spinel Na2WO4 by HSE06@PBE => calculated band gap Eg 6.5 eV
SiSe2 in C2, +2% biaxial strain in the (001) plane by HSE06@PBE => calculated band gap Eg 2.2 eV; vs measured: unstrained SiSe2 (phase not stated): band gap 2.4 eV
YSc2N3 in C2/m, ordered C2/m structure with 50% unlike-atom pairs by WC (remark: doubtful: the gap is so narrow that the bands may be crossed or inverted) => calculated band gap Eg 0.0 eV
Ta3WC4 in R-3m, +1% uniaxial strain along [0001] by PBEsol => calculated band gap Eg 0.0 eV
InGa3Se4 in P3m1, uniaxial [11-20] strain of +2.4% by HSE06+D3(BJ) => calculated band gap Eg 1.2 eV
Ge3Sn in P-3m1 by PBE => calculated band gap Eg 0.0 eV
SnSe2 in Fd-3m by HSE06@PBE => calculated band gap Eg 0.8 eV; vs measured: SnSe2 (P-3m1): band gap 1.03 eV
SnGeO4 in Cmmm, uniaxial [001] strain of +1% by HSE06@PBE => calculated band gap Eg 2.3 eV
high quartz (SiO2) by PBE+D3 => calculated band gap Eg 5.6 eV; vs measured: SiO2 (phase not stated): band gap 9.0 eV (indirect)
Bi4AsO4Br in C2/m, 2 GPa by r²SCAN => calculated band gap Eg 0.2 eV
W4S5Se3 in Pm, -1% (001) biaxial strain by HSE06@PBE => calculated band gap Eg 1.3 eV
W4Cr in R-3m, -2% (11-20) biaxial strain by PBEsol => calculated band gap Eg 0.0 eV
Tl3AsS3 in R3m, -1% biaxial strain in the (11-20) plane by HSE06@PBE => calculated band gap Eg 1.2 eV
Ca2ZrTiO6 in P4/mmm by HSE06 => calculated band gap Eg 3.9 eV
GeSi2 in C2/m by PBE0@PBE => calculated band gap Eg 1.7 eV
HfZrGe2O8 in Pm by PBEsol => calculated band gap Eg 3.7 eV
ZnSiO3 in Ibam by PBE => calculated band gap Eg 3.4 eV
InHF2 in P4/mmm, +1.5% (001) biaxial strain by GW (G0W0@PBE) => calculated band gap Eg 3.0 eV
NbReS2Te2 in Pmn21, +2.4% (001) biaxial strain by r²SCAN+rVV10 => calculated band gap Eg 0.0 eV
Sn2GeSiO8 in Cmm2, -3% uniaxial strain along [001] by rSCAN => calculated band gap Eg 2.4 eV
NiSi3P4 in I-42m, 2 GPa by GW (G0W0@PBEsol) => calculated band gap Eg 0.5 eV
MgCdSTe in P3m1 by PW91 => calculated band gap Eg 0.6 eV
WSSe in P-3m1 by PBEsol => calculated band gap Eg 0.2 eV; vs measured: WSSe (P3m1): optical gap 1.84 eV (film, 1 layer, photoluminescence band centre)
ZrWO5 in Pm, +2% biaxial strain in (001), no Poisson relaxation by PBE0@PBE => calculated band gap Eg 3.1 eV